Task: estimate the r2SCAN+rVV10 result for Ba₃Cl₂N₄Sr (P1).
Answer: near-Fermi-level density of states (DOS, window half-width ≈ 0.2 eV) 0.442 states/eV per atom

Task: estimate the LAK result for B2 PtAl (Pm-3m).
Answer: near-Fermi-level density of states (DOS, window half-width ≈ 0.2 eV) 0.309 states/eV per atom and average Fermi velocity 10.84 10⁵ m/s

Q: What does vdW-DF give for BPt₆Y₂ (Fm3̄m)?
A: The near-Fermi-level density of states (DOS, window half-width ≈ 0.2 eV) is 0.634 states/eV per atom.

Task: estimate the AM05 result for HfTa₂W₃ (Amm2).
Answer: near-Fermi-level density of states (DOS, window half-width ≈ 0.2 eV) 0.889 states/eV per atom

Measurements on unstrained ErH2 (Fm-3m) find an ordered moment of 2.75 μB (powder, for Er, 166Er Mössbauer hyperfine field).
Q: What does r²SCAN give for fcc ErH₂ (+1% (110) biaxial strain)?
A: The near-Fermi-level density of states (DOS, window half-width ≈ 0.2 eV) is 0.781 states/eV per atom, the average Fermi velocity is 1.777 10⁵ m/s, the spin polarization near EF is -72.04 %, the maximum local spin moment is 2.784 Bohr magnetons, the ΔE vs. the undeformed cell is -198.5 meV atom⁻¹ and the avg. in-plane stress (+ = tension) is 2.560 GPa.

Task: estimate the HSEsol result for orthorhombic B₂Os (-2% (001) biaxial strain).
Answer: near-Fermi-level density of states (DOS, window half-width ≈ 0.2 eV) 0.131 states/eV per atom, ΔE vs. the undeformed cell 17.88 meV atom⁻¹ and avg. in-plane stress (+ = tension) -16.72 GPa

Q: What does r2SCAN+D3(BJ)+SOC give for Al₂Mo₃Nb₃ (Pmm2)?
A: The near-Fermi-level density of states (DOS, window half-width ≈ 0.2 eV) is 0.877 states/eV per atom.

Q: What does HSE06 give for ZrTiN2 (P4/mmm)?
A: The near-Fermi-level density of states (DOS, window half-width ≈ 0.2 eV) is 0.342 states/eV per atom and the average Fermi velocity is 8.639 10⁵ m/s.